Calculated properties

When orthorhombic Cu₂LiCsBr₄ (space group I222) (+1% axial strain in the [100] direction) is calculated with vdW-DF3-opt1, the atomic volume is 29.8 Å³/atom.
When Sc3HfN4 (space group Cmmm) is calculated with MACE-MPA-0 (machine-learned potential), the atomic volume is 11.4 Å³/atom.
When ZnHfPtPd (space group F-43m) is calculated with SevenNet-l3i5 (machine-learned potential), the heat of formation is -0.83 eV per atom.
When tetragonal Ni₂PtRuGe₂ (space group P4mm) is calculated with DFT-LDA (remark: doubtful: it includes the strain energy of another functional's geometry), the heat of formation is -0.29 eV per atom.
When trigonal Mg₃HgSTe₃ (space group P3m1) is calculated with HSE, the computed VBM–CBM gap is 1.38 eV.
When hexagonal Al₆Au₃AgSr₂ (space group P6̄m2) is calculated with HSE, the polycrystalline longitudinal sound velocity is 4.481 km s⁻¹, the transverse acoustic velocity v_T in polycrystalline form is 2.568 km s⁻¹ and the Debye temperature derived from elastic moduli is 312.5 K.
When stannite InMn₂CuSe₄ (-2.25% (001) biaxial strain) is calculated with GGA-PBEsol (remark: without LO-TO splitting), the ω_max(Γ) is 243 1/cm.
When rock salt BaO is calculated with HSE, the computed VBM–CBM gap is 3.30 eV. As measured, it has a band gap of 4.2 eV (single crystal).
We ran GGA-PBEsol on cubic VScBa₂O₆ (space group Fm3̄m) and found that its bulk modulus K is 164 GPa.
When LiSr2AsO (space group P4/mmm) is calculated with SevenNet-0+D3(BJ) (machine-learned potential), the elastic tensor component C44 is 30.37 GPa, the Voigt-Reuss-Hill Poisson ratio ν_VRH is 0.265, the polycrystalline longitudinal sound velocity is 4.778 km s⁻¹, the transverse acoustic velocity v_T in polycrystalline form is 2.703 km s⁻¹ and the Debye temperature derived from elastic moduli is 325.4 K.
When monoclinic Zr₂MoSe₃Te₃ (space group Cm) is calculated with r2SCAN+rVV10 (remark: not the ground state), the mean distance between the molybdenum site and the 6 closest atoms is 2.687 Å.
We ran r²SCAN on rhombohedral RuPdF₆ (space group R3̄) (-0.5% (0001) biaxial strain) and found that its strain perpendicular to the (0001) plane is 0.458 %.
We ran SevenNet-0 (machine-learned potential) on tetragonal Al₂LiKSi₂ (space group P4mm) and found that its bulk modulus K is 21 GPa.
When wurtzite ZnO (space group P6₃mc) ([11̄00], [112̄0] shear strain component = +4.5%) is calculated with r²SCAN, the lowest Γ-point phonon frequency excluding acoustic modes (imaginary reported as negative) is 89.43 1/cm.
We ran GFN1-xTB (tight binding) on cubic InN (+2% axial strain in the [110] direction) and found that its atomic volume is 17.5 Å³/atom. When unstrained InN (P63mc) is measured, the volume is 15.39 Å³/atom (diffraction).
When orthorhombic Ti₃Ge (space group Cmcm) is calculated with r2SCAN+rVV10, the computed VBM–CBM gap is 0.00 eV.
We ran GGA-PBEsol on tetragonal AlCaBa₂ (space group P4mm) and found that its lowest Γ-point phonon frequency excluding acoustic modes (imaginary reported as negative) is 39.92 1/cm, its phonon-limited basal-plane resistivity at 300 K is 66.90 uOhm cm, its c-axis resistivity due to electron-phonon scattering at 300 K is 179.0 uOhm cm, its electron-phonon interaction constant lambda is 0.624 and its average distance an electron travels between collisions at 300 K is 2.840 nm.
We ran r²SCAN on trigonal Ta₃HfCN₃ (space group P3m1) and found that its average DOS within approximately ±0.2 eV of the Fermi level is 0.357 states/eV per atom.
We ran GGA-PBEsol on trigonal Ni₂LaBaAs₂ (space group P3̄m1) and found that its intrinsic resistivity at 300 K is 24.0 uOhm cm.
When tetragonal ZrSiO₄ (space group P4/nbm) is calculated with r²SCAN (remark: without LO-TO splitting), the ω_max(Γ) is 910 1/cm. Experiment gives ZrSiO4 (zircon, tetragonal, I41/amd) a highest zone-centre phonon of 1008 cm⁻¹ (Raman spectroscopy).
We ran optB88-vdW on orthorhombic AuCu₂Ir₆Ta₃ (space group Immm) and found that its average DOS within approximately ±0.4 eV of the Fermi level is 0.567 states/eV per atom.
When tetragonal PtRh₂Cu (space group I4̄m2) is calculated with GGA-PBEsol, the heat of formation is -0.03 eV per atom.
We ran HSE on tetragonal InAlIr₆V₄ (space group I4/mmm) and found that its atomic volume is 14.0 Å³/atom.
We ran SevenNet-l3i5 (machine-learned potential) on rhombohedral IrRbSe₂ (space group R3m) and found that its atomic volume is 25.1 Å³/atom.
When hexagonal MoZnN₂ (space group P6₃mc) (+1% (101̄0) biaxial strain) is calculated with HSE (remark: doubtful), the computed direct band gap is 1.922 eV.
When rhombohedral Ba₄TeSe₃ (space group R3̄m) is calculated with DFT-LDA, the electron effective mass m* is 0.37 m0.
When trigonal Zn₅Hg₃S₈ (space group P3m1) is calculated with r²SCAN, the orientationally averaged effective hole mass (harmonic average) is 0.453 m0.
We ran HLE16 on trigonal SnPb₂STe₂ (space group P3m1) (under 3 GPa pressure) and found that its computed direct band gap is 1.043 eV.
When cubic V₄NbSc (space group F4̄3m) is calculated with PET-OMAD-S (machine-learned potential), the atomic volume is 15.2 Å³/atom.
We ran mTASK on monoclinic Fe₂TlNaSe₄ (space group C2) and found that its magnetic moment per atom is 0.00 Bohr magnetons per atom.
We ran r2SCAN+D4+SOC on orthorhombic InCs₃P₂ (space group Ibam) and found that its computed direct band gap is 1.040 eV.
When cubic RuMn₄Ta (space group F4̄3m) is calculated with GGA-PBEsol, the atomic volume is 12.0 Å³/atom.